Simulation summary

- ZrTiNi3Pt3 [P63/mmc]: DFT-r2SCAN V/N 14 Å3/atom
- Ba1 Bi2 Po7 [R-3m, rhombohedral]: r2SCAN+rVV10 V/N 39 Å3/atom
- Sb1 Te2 Tl1 [R-3m, rhombohedral]: HSE06+D3 V/N 32 Å3/atom [experimental value: volume = 32.93 Å³/atom (diffraction)]
- Ta5Ge3 [I4/mcm]: DFT-r2SCAN V/N 16 Å3/atom
- vulcanite (CuTe) [Pmmn, orthorhombic]: DFT (LDA) V/N 21 Å3/atom [experimental value: volume = 22.45 Å³/atom (diffraction)]
- Cl6 K1 Sb1 [C2/c, monoclinic]: r2SCAN+rVV10 V/N 27 Å3/atom
- Pd1 Ru2 Zr3 [P-3m1, trigonal]: DFT-PBE V/N 18 Å3/atom
- H2 Pd5 Sc1 [Cmmm, orthorhombic]: DFT-r2SCAN V/N 12 Å3/atom
- Se1 Ta1 Te1 [C2/m, monoclinic]: vdW-DF3-opt2 V/N 24 Å3/atom
- Nb1 Re1 Si1 [Pnma, orthorhombic]: DFT-r2SCAN V/N 15 Å3/atom
- LaCeTaO6 [P321]: DFT-r2SCAN V/N 15 Å3/atom
- As4 Ho3 Sc1 [Pm-3m, cubic]: DFT-r2SCAN V/N 23 Å3/atom
- Ba2 Bi1 Pt1 [Fm-3m, cubic]: DFT-r2SCAN V/N 34 Å3/atom
- Br2 Cl2 Mg1 Tl2 [I4/mmm, tetragonal]: r2SCAN+rVV10 V/N 29 Å3/atom
- As2 Cd1 [Pna21, orthorhombic]: r2SCAN+D4 V/N 27 Å3/atom
- SrCaSi [Pnma]: DFT-HSE06 V/N 30 Å3/atom [experimental value: volume = 30.63 Å³/atom (diffraction)]